DFT results

Stillinger-Weber (force field) gives Hg₇Se₅Te₂ (space group R3m) (biaxially strained by +1.5% in the (0001) plane) a V/N of 30 Å^3/atom.

r²SCAN predicts that CdRuNi₂C (space group P4/mmm) (+3% strain applied along the [100] axis) has a V/N of 12 Å^3/atom.

HSE06+D3 gives C14H10Br2 (space group P21/c) (at 1.5 GPa) a V/N of 10 Å^3/atom. Experimentally, C14H10Br2 (P21/c) at ambient pressure has a volume of 11.83 Å³/atom (293 K, diffraction).

PET-OMat-S (machine-learned potential) predicts that Ti₄AlSnC₂ (space group P6̄m2) has a V/N of 15 Å^3/atom.

HSE06 predicts that LiHg₂TlSe₄ (space group I4̄2m) has a V/N of 28 Å^3/atom.

r²SCAN predicts that LaAgSeSO₈ (space group P3m1) (biaxially strained by +1.2% in the (0001) plane) has a V/N of 16 Å^3/atom.

GGA-PBEsol gives La₄Ir₃Ge (space group Pmm2) a V/N of 24 Å^3/atom.

rVV10 predicts that GaNCl (space group C2/m) has a V/N of 26 Å^3/atom.

r2SCAN+rVV10 predicts that MnRuI₆ (space group C2/m) has a V/N of 34 Å^3/atom.

PET-OMat-S (machine-learned potential) predicts that NaHg₂AlS₄ (space group I4̄2m) has a V/N of 25 Å^3/atom.

r²SCAN predicts that Ta₃WCN₂ (space group Imm2) has a V/N of 12 Å^3/atom.

r2SCAN+rVV10 predicts that CO2 (space group P42/mnm) (at 1 GPa) (remark: doubtful) has a V/N of 13 Å^3/atom. Measurements on CO2 (Pa-3) at ambient pressure find a volume of 14.82 Å³/atom (150 K, diffraction).

r²SCAN gives Rh₃Pt₄ (space group Immm) (+1.2% strain applied along the [001] axis) a V/N of 15 Å^3/atom.

GGA-PBEsol gives Nb₃Cu (space group Cmmm) a V/N of 16 Å^3/atom.

GGA-PBEsol gives UNi4Al (space group F-43m) (+1% biaxial strain in the (001) plane) a V/N of 13 Å^3/atom.

LDA gives HfNbMnFe (space group F4̄3m) a V/N of 14 Å^3/atom.

r²SCAN gives TaNbO₅ (space group Pm) (P = 2.5 GPa) a V/N of 14 Å^3/atom.

rVV10 predicts that IrSi4O10 (space group P4/ncc) has a V/N of 14 Å^3/atom.

PET-OMAD-S (machine-learned potential) gives PbCd₂Se₂Te (space group Immm) a V/N of 26 Å^3/atom.

r²SCAN predicts that Pb₂CdSnTe₄ (space group R3̄m) has a V/N of 32 Å^3/atom.

optPBE-vdW gives KCO₂H (space group Cmcm) a V/N of 14 Å^3/atom.

GGA-PBEsol predicts that YAuPb (space group P63/mmc) has a V/N of 24 Å^3/atom. Measurements on YAuPb (F-43m) find a volume of 25.39 Å³/atom (diffraction).

GGA-PBEsol gives wurtzite-derived Mg₂PN₃ a V/N of 11 Å^3/atom. Measurements on it find a volume of 10.87 Å³/atom (diffraction).

LDA gives Au2In (space group P63/mmc) a V/N of 18 Å^3/atom.

PET-MAD-S 1.6 (machine-learned potential) predicts that TiNi₂Pt (space group P4/mmm) (biaxially strained by +1.5% in the (001) plane) has a V/N of 13 Å^3/atom.

r²SCAN gives Lu3O (space group P63/mcm) a V/N of 21 Å^3/atom.

MACE-MPA-0 (machine-learned potential) gives BeAu₂SiTe₄ (space group I4̄2m) a V/N of 28 Å^3/atom.

GGA-PBE predicts that V₈MnAu₂Al (space group Pmmm) has a V/N of 14 Å^3/atom.

r²SCAN gives Ti₅WCo₄ (space group P4/mmm) (P = 2.5 GPa) a V/N of 13 Å^3/atom.

SevenNet-0 (machine-learned potential) predicts that Zr₂BiN (space group P6₃/mmc) (remark: doubtful: it relaxed to a cell whose proportions differ from the given one's by over 8%) has a V/N of 18 Å^3/atom.

MS1 predicts that Hf₂ZrN (space group Cmmm) has a V/N of 17 Å^3/atom.

r²SCAN gives YNi₂P₂ (space group Fddd) a V/N of 15 Å^3/atom.